Calculated properties

ordered Mg2SI1.5Br0.5 [Cm] by EV93 → harmonic mean of the directional hole effective masses 0.599 m0
Ge4N8PbSi [I-4] by r2SCAN meta-GGA → harmonic mean of the directional hole effective masses 1.418 m0, arithmetic mean of the Voigt and Reuss shear moduli 85.39 GPa, Young's modulus E in the Hill approximation 222.6 GPa, C11 255.3 GPa, C12 160.2 GPa
C9Ca9SeTe2 [P-62m] by r2SCAN meta-GGA → harmonic mean of the directional hole effective masses 0.493 m0
SrHfS3 [Cmcm] by EV93 → harmonic mean of the directional hole effective masses 0.754 m0
C8H6BrN3O2 [P-1] by r2SCAN+D3(BJ) → harmonic mean of the directional hole effective masses 2.564 m0
As2Ba3S8 [P-3m1], biaxial ε_∥ = +0.75%, (0001) plane by DFT (PBEsol) (remark: doubtful) → harmonic mean of the directional hole effective masses 0.680 m0
CaPbSn2Te4 [Imma], Imma order with 62% unlike pairs by r2SCAN meta-GGA → harmonic mean of the directional hole effective masses 0.046 m0, relative energy vs. P2/m ordering 1.383 meV atom⁻¹
C13H10N4O5 [C2], biaxial ε_∥ = -3%, (010) plane by r2SCAN+D3(BJ)-ATM → harmonic mean of the directional hole effective masses 2.792 m0, strain energy E_s 2.234 meV atom⁻¹, half-trace of the in-plane stress tensor (compression negative) -1.379 GPa
CH3F2NOS [P-1], at 2 GPa by r2SCAN+D4 (remark: doubtful) → harmonic mean of the directional hole effective masses 5.344 m0
ordered Cd0.375Hg0.625O [P1] by r2SCAN+D3(BJ) (remark: doubtful) → harmonic mean of the directional hole effective masses 1.466 m0
C2H12Ga2N2 [P2_1/c], at 8 gigapascals by TM → harmonic mean of the directional hole effective masses 1.459 m0
GaInMgO6Si [R3] by DFT (PBEsol) → harmonic mean of the directional hole effective masses 1.751 m0
S6SnTiZr [R3] by r2SCAN+D3(BJ) → harmonic mean of the directional hole effective masses 0.762 m0
InS2Sc [P6_3/mmc], biaxial ε_∥ = -0.5%, (10-10) plane by DFT-LDA → harmonic mean of the directional hole effective masses 0.279 m0
Ga3Al3Sb2PAs3 [Cm] by DFT (PBEsol) → harmonic mean of the directional hole effective masses 0.156 m0
BN [Fmm2], +3% shear deformation between [100] and [010] by r2SCAN+rVV10 → harmonic mean of the directional hole effective masses 0.928 m0, strain energy E_s 0.325 meV atom⁻¹, shear stress σ_s 0.392 GPa
C2H4N2S2 [P2_1/c], at 3 gigapascals by HSE06+D3(BJ) (remark: doubtful) → harmonic mean of the directional hole effective masses 2.477 m0
O2Sn [Ama2] by optB88-vdW (remark: doubtful) → harmonic mean of the directional hole effective masses 6.512 m0
C5H8Te3 [C2/c] by DFT-LDA → harmonic mean of the directional hole effective masses 1.412 m0
LiLa2NbO6 [P21/c], -0.5% uniaxial strain along [001] by DFT (PBEsol) (remark: doubtful) → harmonic mean of the directional hole effective masses 2.151 m0
Se2W [P-6m2], +3% biaxial strain parallel to (0001), zero out-of-plane strain by TM → harmonic mean of the directional hole effective masses 0.843 m0; vs measured: Se2W (monolayer, P63/mmc): hole mass 0.45 m_e (monolayer, temperature dependence of Shubnikov-de Haas oscillation amplitude)
As3I2NaO4 [Amm2] by DFT (PBEsol) → harmonic mean of the directional hole effective masses 0.544 m0
H2LuO2S2Y [Pm] by BLYP → harmonic mean of the directional hole effective masses 0.982 m0
BCuS2 [P2_1] by v2-sregTM → harmonic mean of the directional hole effective masses 1.613 m0
C3H6N6O5 [P21/c], at 1.5 GPa by TM (remark: doubtful) → harmonic mean of the directional hole effective masses 6.705 m0
C3H6N8 [P-1] by r2SCAN+D3(BJ) (remark: doubtful) → harmonic mean of the directional hole effective masses 2.665 m0
C5FeO5 [C2/c], at 2 gigapascals by SOGGA (remark: doubtful) → harmonic mean of the directional hole effective masses 5.181 m0
Li10O9Zn4 [P4_2/nmc], biaxial ε_∥ = +0.5%, (001) plane by DFT (PBEsol) → harmonic mean of the directional hole effective masses 1.781 m0, strain energy E_s 0.274 meV atom⁻¹, half-trace of the in-plane stress tensor (compression negative) 0.931 GPa
α-quartz GeO2 by DFT (PBEsol) (remark: doubtful) → harmonic mean of the directional hole effective masses 5.269 m0
ClCsSe3 [R3m] by DFT (PBEsol) (remark: doubtful) → harmonic mean of the directional hole effective masses 2.731 m0
NO2PbTa [P4/mmm] by DFT (PBEsol) → harmonic mean of the directional hole effective masses 0.302 m0, arithmetic mean of the Voigt and Reuss shear moduli 113.2 GPa, Young's modulus E in the Hill approximation 288.9 GPa, C11 421.7 GPa, C12 114.1 GPa
C10H4Cl2N4Te4 [P21/c] by r2SCAN+D3(BJ)-ATM → harmonic mean of the directional hole effective masses 1.149 m0